First-principles data

Crystal & Space group & Functional & Result & measured \\
\hline
VNi2Be & Fm-3m & r²SCAN & formation energy from the elements -0.22 eV atom⁻¹ & - \\
K$_2$Na$_2$OCl$_2$ & I4/mmm & r²SCAN & formation energy from the elements -1.82 eV atom⁻¹ & - \\
Eu2MgAg & Amm2 & GGA-PBE & computed E$_{gap}$ 0.00 eV & - \\
CaZnOS & P6$_3$mc & an optimally tuned hybrid (PBE-based) & tuned short-range Fock exchange fraction α 33.8 %; spread of the Wannier function used for tuning 2.15 Å² & - \\
Al$_2$W$_3$O$_{12}$ & R32 & GGA-PBE & net spin moment 0.00 μB per atom & - \\
LiClO$_4$ & R$\bar{3}$ & r2SCAN+rVV10 & net spin moment 0.00 μB per atom & - \\
TiTaN$_2$ & I4$_1$/amd & r²SCAN & net spin moment 0.00 μB per atom & - \\
K2CaSn & Fm-3m & r2SCAN+rVV10 & formation energy from the elements -0.03 eV atom⁻¹ & - \\
CsScSe$_2$ & R$\bar{3}$m & r2SCAN+rVV10 & computed E$_g$ (direct) 2.37 eV & - \\
RbAuI$_3$ & C2/m & HSEsol & computed E$_{gap}$ 1.27 eV & band gap = 1.11 eV (distorted double perovskite, monoclinic, powder absorption spectroscopy) \\
NiGa2S4 & P-3m1 & GGA-PBE & computed E$_{gap}$ 0.64 eV & band gap = 1.6 eV (0 K, indirect absorption edge against temperature) \\
ordered Ba$_{0.5}$Sr$_{0.5}$Cl$_2$ & Pmn2$_1$ & r2SCAN+rVV10 & net spin moment 0.00 μB per atom & - \\
anti-PbCl2-type Rb$_2$Te & - & an optimally tuned hybrid (PBE-based) & tuned short-range Fock exchange fraction α 44.7 %; spread of the Wannier function used for tuning 3.35 Å² & - \\
TiNiSi & P63mc & r²SCAN & crystallographic density D$_x$ 5.38 g/cc; energy above the lowest-energy combination of other phases 72 meV per atom; crystal binding energy relative to isolated atoms 5.46 eV atom⁻¹ & - \\
LiCoAs & P-62m & r²SCAN & formation energy from the elements -0.37 eV atom⁻¹ & - \\
YPt$_3$Ga$_2$ & P6mm & r²SCAN & V/N 17.7 A^3/atom & - \\
MgPtS$_2$ & C2/m & HSE & computed E$_g$ (direct) 2.42 eV & - \\
Li$_2$AuGa & F$\bar{4}$3m & derived from the RPA on formation and cohesion (on PBEsol's orbitals) & formation energy per lithium atom in the random phase approximation -0.97 eV & - \\
Li$_8$GdAg & Imma & a learned potential, on a structure that the potential relaxed and DFT didn't & MLIP-relaxed volume (no DFT relaxation) 20.67 A^3/atom; energy of formation ΔE$_f$ from a machine-learned interatomic potential at the geometry optimized with that potential rather than DFT 0.015 eV atom⁻¹; MLIP energy above competing phases (MLIP-relaxed structure, no DFT relaxation) 62 meV per atom & - \\
KNiCl$_3$ & I4/mcm & r2SCAN+U+rVV10 fit to orders, Monte Carlo & T_N from exchange constants fitted to spin-configuration energies 317 K & - \\
LiInS$_2$ & Pm & r²SCAN & net spin moment 0.00 μB per atom & - \\
LiTcO$_3$ & R3c & GGA-PBEsol & net spin moment 0.00 μB per atom & - \\
LaMn$_2$B$_2$ & I4/mmm & GGA-PBE & V/N 14.4 A^3/atom & - \\
Bi & P$\bar{3}$m1 & r²SCAN & net spin moment 0.00 μB per atom & - \\